{"formula": "BaCaBiBr", "sg": "R3̄m", "xc": "r2SCAN", "a-axis lattice constant [angstrom]": 5.305, "unit-cell parameter c [angstrom]": 39.24, "density [g/cc]": 4.858, "mean NN distance [angstrom]": 3.240, "shortest bond length from Bi to its first coordination sphere [angstrom]": 3.205, "distance from Bi to its farthest first-shell neighbor [angstrom]": 3.734}
{"formula": "yttrium(III) fluoride", "sg": "P6₃/mmc", "xc": "HSE06", "a-axis lattice constant [angstrom]": 3.930, "unit-cell parameter c [angstrom]": 6.935, "density [g/cc]": 5.223, "mean NN distance [angstrom]": 2.264, "observed": "YF3 (Pnma): density 5.07 g/cm³"}
{"formula": "ScAg₂O₄", "sg": "I4₁/a", "case": "+0.75% uniaxial strain along [001]", "xc": "r2SCAN", "a-axis lattice constant [angstrom]": 5.731, "unit-cell parameter c [angstrom]": 9.886, "density [g/cc]": 6.642, "mean NN distance [angstrom]": 2.084, "shortest bond length from O to its first coordination sphere [angstrom]": 2.063, "distance from O to its farthest first-shell neighbor [angstrom]": 2.351}
{"formula": "CuZnO₂", "sg": "P3m1", "case": "+1% uniaxial strain along [1-100]", "xc": "r2SCAN", "a-axis lattice constant [angstrom]": 3.212, "unit-cell parameter c [angstrom]": 5.243, "density [g/cc]": 5.747, "mean NN distance [angstrom]": 1.943, "shortest bond length from Zn to its first coordination sphere [angstrom]": 1.949, "distance from Zn to its farthest first-shell neighbor [angstrom]": 2.006}
{"formula": "InSiO₃", "sg": "P3̄1m", "xc": "HSE06", "a-axis lattice constant [angstrom]": 5.202, "unit-cell parameter c [angstrom]": 5.764, "density [g/cc]": 4.694, "mean NN distance [angstrom]": 1.762, "shortest bond length from In to its first coordination sphere [angstrom]": 2.167, "distance from In to its farthest first-shell neighbor [angstrom]": 2.167}
{"formula": "ordered Ge₀.₂Si₀.₈", "sg": "I4₁/amd", "xc": "r2SCAN", "a-axis lattice constant [angstrom]": 3.878, "unit-cell parameter c [angstrom]": 27.41, "density [g/cc]": 2.981, "mean NN distance [angstrom]": 2.367}
{"formula": "Ta2Ge", "sg": "I4/mcm", "xc": "r2SCAN", "a-axis lattice constant [angstrom]": 6.191, "unit-cell parameter c [angstrom]": 5.239, "density [g/cc]": 14.37, "mean NN distance [angstrom]": 2.651}
{"formula": "Pd3Ni2", "sg": "C2/c", "case": "spins ferromagnetic", "xc": "r2SCAN", "a-axis lattice constant [angstrom]": 4.635, "b-axis lattice constant [angstrom]": 13.24, "unit-cell parameter c [angstrom]": 4.671, "density [g/cc]": 10.78, "mean NN distance [angstrom]": 2.578, "conventional unit-cell parameter β [degrees]": 110.1}
{"formula": "ε-elemental iron", "case": "+2% uniaxial strain along [1-100]", "xc": "r2SCAN", "a-axis lattice constant [angstrom]": 2.467, "unit-cell parameter c [angstrom]": 3.831, "density [g/cc]": 9.301, "mean NN distance [angstrom]": 2.380, "shortest bond length from Fe to its first coordination sphere [angstrom]": 2.380, "distance from Fe to its farthest first-shell neighbor [angstrom]": 2.467, "observed": "unstrained Fe (cubic): density 7.87 g/cm³"}
{"formula": "WTeO₆", "sg": "Cmmm", "xc": "r2SCAN", "a-axis lattice constant [angstrom]": 7.312, "b-axis lattice constant [angstrom]": 12.68, "unit-cell parameter c [angstrom]": 7.567, "density [g/cc]": 5.787, "mean NN distance [angstrom]": 1.892}
{"formula": "h-TiAl₂", "case": "at 3 GPa", "xc": "r2SCAN", "a-axis lattice constant [angstrom]": 3.882, "b-axis lattice constant [angstrom]": 11.98, "unit-cell parameter c [angstrom]": 3.957, "density [g/cc]": 3.675, "mean NN distance [angstrom]": 2.701, "shortest bond length from Ti to its first coordination sphere [angstrom]": 2.700, "observed": "TiAl2 (Cmmm): a = 3.959, b = 12.094, c = 4.032 Å (diffraction, on the paper's own axes); TiAl2 (I41/amd) at ambient pressure: density 3.512 g/cm³ (X-ray density)"}
{"formula": "Sc₄Ir₃", "sg": "R3̄m", "xc": "r2SCAN", "a-axis lattice constant [angstrom]": 4.518, "unit-cell parameter c [angstrom]": 22.08, "density [g/cc]": 9.655, "mean NN distance [angstrom]": 2.747, "shortest bond length from Ir to its first coordination sphere [angstrom]": 2.738, "distance from Ir to its farthest first-shell neighbor [angstrom]": 2.799}
{"formula": "Sn3Mg2Se2Te3", "sg": "Immm", "case": "+0.75% biaxial strain in the (001) plane", "xc": "HSE06", "a-axis lattice constant [angstrom]": 4.242, "b-axis lattice constant [angstrom]": 6.241, "unit-cell parameter c [angstrom]": 21.28, "density [g/cc]": 5.574, "mean NN distance [angstrom]": 2.912, "shortest bond length from Te to its first coordination sphere [angstrom]": 3.000}
{"formula": "Sc₇Ni₂Te₂", "sg": "Imm2", "case": "-3% uniaxial strain along [100]", "xc": "r2SCAN", "a-axis lattice constant [angstrom]": 3.561, "b-axis lattice constant [angstrom]": 14.46, "unit-cell parameter c [angstrom]": 9.087, "density [g/cc]": 4.879, "mean NN distance [angstrom]": 2.697, "shortest bond length from Ni to its first coordination sphere [angstrom]": 2.580}
{"formula": "W₂Ir₄CuNi", "sg": "P4/nmm", "case": "-1.5% biaxial strain in the (001) plane", "xc": "r2SCAN", "a-axis lattice constant [angstrom]": 3.833, "unit-cell parameter c [angstrom]": 14.95, "density [g/cc]": 19.03, "mean NN distance [angstrom]": 2.675, "shortest bond length from Ni to its first coordination sphere [angstrom]": 2.670, "distance from Ni to its farthest first-shell neighbor [angstrom]": 2.710}
{"formula": "Li₉BiSb₂", "sg": "Immm", "xc": "HSE06", "a-axis lattice constant [angstrom]": 4.648, "b-axis lattice constant [angstrom]": 6.553, "unit-cell parameter c [angstrom]": 13.94, "density [g/cc]": 4.029, "mean NN distance [angstrom]": 2.827, "shortest bond length from Li to its first coordination sphere [angstrom]": 2.821}
{"formula": "BaLuP₂O₈", "sg": "P3̄m1", "case": "-1% biaxial strain in the (0001) plane", "xc": "r2SCAN", "a-axis lattice constant [angstrom]": 5.303, "unit-cell parameter c [angstrom]": 7.635, "density [g/cc]": 4.485, "mean NN distance [angstrom]": 1.696, "shortest bond length from Lu to its first coordination sphere [angstrom]": 2.168, "distance from Lu to its farthest first-shell neighbor [angstrom]": 2.168}
{"formula": "Fe4NiGa2", "sg": "R-3m", "case": "-0.75% biaxial strain in the (0001) plane", "xc": "PBEsol", "a-axis lattice constant [angstrom]": 3.976, "unit-cell parameter c [angstrom]": 17.62, "density [g/cc]": 8.705, "mean NN distance [angstrom]": 2.419, "shortest bond length from Fe to its first coordination sphere [angstrom]": 2.372, "distance from Fe to its farthest first-shell neighbor [angstrom]": 2.887}
{"formula": "Bi₃SbS₂Te₄", "sg": "R3m", "case": "-3.6% biaxial strain in the (0001) plane", "xc": "HSE06+D3", "a-axis lattice constant [angstrom]": 4.056, "unit-cell parameter c [angstrom]": 62.82, "density [g/cc]": 7.365, "mean NN distance [angstrom]": 2.923, "shortest bond length from Te to its first coordination sphere [angstrom]": 2.974, "distance from Te to its farthest first-shell neighbor [angstrom]": 3.215}
{"formula": "Ir₅RhCo₁₀", "sg": "C222", "xc": "PBEsol", "a-axis lattice constant [angstrom]": 5.082, "b-axis lattice constant [angstrom]": 14.51, "unit-cell parameter c [angstrom]": 5.082, "density [g/cc]": 14.65, "mean NN distance [angstrom]": 2.516}
{"formula": "C₂₂H₂F₁₀O₂S₃", "sg": "P1̄", "xc": "rVV10", "a-axis lattice constant [angstrom]": 6.162, "b-axis lattice constant [angstrom]": 8.999, "unit-cell parameter c [angstrom]": 18.29, "density [g/cc]": 1.999, "mean NN distance [angstrom]": 1.352, "observed": "a = 6.188, b = 9.334, c = 18.096 Å (single crystal, 150 K, single-crystal X-ray diffraction, on the paper's own axes)"}
{"formula": "Ga₂SeTe₂", "sg": "Imm2", "case": "+1.5% uniaxial strain along [100]", "xc": "HSE06", "a-axis lattice constant [angstrom]": 4.210, "b-axis lattice constant [angstrom]": 12.21, "unit-cell parameter c [angstrom]": 5.957, "density [g/cc]": 5.137, "mean NN distance [angstrom]": 2.473, "shortest bond length from Te to its first coordination sphere [angstrom]": 2.648}
{"formula": "BaFeO₂H", "sg": "P4/mmm", "case": "spins parallel", "xc": "PBEsol", "a-axis lattice constant [angstrom]": 3.885, "unit-cell parameter c [angstrom]": 3.816, "density [g/cc]": 6.522, "mean NN distance [angstrom]": 2.085}
{"formula": "C₂₀H₁₆Br₂", "sg": "P1̄", "xc": "HSE06+D3", "a-axis lattice constant [angstrom]": 4.439, "b-axis lattice constant [angstrom]": 7.495, "unit-cell parameter c [angstrom]": 12.51, "density [g/cc]": 1.706, "mean NN distance [angstrom]": 1.180, "shortest bond length from H to its first coordination sphere [angstrom]": 1.082}
{"formula": "Sc2Co2Al", "sg": "Immm", "xc": "r2SCAN", "a-axis lattice constant [angstrom]": 3.935, "b-axis lattice constant [angstrom]": 5.221, "unit-cell parameter c [angstrom]": 7.627, "density [g/cc]": 4.976, "mean NN distance [angstrom]": 2.484}
{"formula": "TaPt₆Ni₂", "sg": "C2/m", "xc": "r2SCAN", "a-axis lattice constant [angstrom]": 8.648, "b-axis lattice constant [angstrom]": 3.865, "unit-cell parameter c [angstrom]": 8.215, "density [g/cc]": 18.71, "mean NN distance [angstrom]": 2.684, "conventional unit-cell parameter β [degrees]": 108.3}
{"formula": "TaGeW2Si2", "sg": "Amm2", "case": "at 15 GPa", "xc": "r2SCAN", "a-axis lattice constant [angstrom]": 3.294, "b-axis lattice constant [angstrom]": 4.199, "unit-cell parameter c [angstrom]": 12.22, "density [g/cc]": 13.31, "mean NN distance [angstrom]": 2.532, "shortest bond length from Ge to its first coordination sphere [angstrom]": 2.598}
{"formula": "ordered Ga₀.₃₇₅Al₀.₆₂₅P₀.₈₇₅As₀.₁₂₅", "sg": "R3m", "case": "-1.5% biaxial strain in the (0001) plane", "xc": "HSE06", "a-axis lattice constant [angstrom]": 3.823, "unit-cell parameter c [angstrom]": 76.63, "density [g/cc]": 3.266, "mean NN distance [angstrom]": 2.353, "shortest bond length from Ga to its first coordination sphere [angstrom]": 2.350, "distance from Ga to its farthest first-shell neighbor [angstrom]": 2.365}
{"formula": "PrAg₇O₁₂", "sg": "Im3̄", "xc": "r2SCAN", "a-axis lattice constant [angstrom]": 7.851, "density [g/cc]": 7.465, "mean NN distance [angstrom]": 2.085, "shortest bond length from Pr to its first coordination sphere [angstrom]": 2.705, "distance from Pr to its farthest first-shell neighbor [angstrom]": 2.705}
{"formula": "CoPt₁₂Pd₃", "sg": "P4/mmm", "xc": "PBEsol", "a-axis lattice constant [angstrom]": 3.878, "unit-cell parameter c [angstrom]": 15.59, "density [g/cc]": 19.27, "mean NN distance [angstrom]": 2.723}
{"formula": "Li₈Cu", "sg": "I4/mmm", "xc": "r2SCAN", "a-axis lattice constant [angstrom]": 8.759, "density [g/cc]": 1.245, "mean NN distance [angstrom]": 2.766, "shortest bond length from Cu to its first coordination sphere [angstrom]": 2.807}
{"formula": "TiIrCuAl₅", "sg": "P3m1", "case": "+3% biaxial strain in the (0001) plane", "xc": "r2SCAN", "a-axis lattice constant [angstrom]": 4.326, "unit-cell parameter c [angstrom]": 7.788, "density [g/cc]": 5.770, "mean NN distance [angstrom]": 2.541, "shortest bond length from Ir to its first coordination sphere [angstrom]": 2.517, "distance from Ir to its farthest first-shell neighbor [angstrom]": 2.908}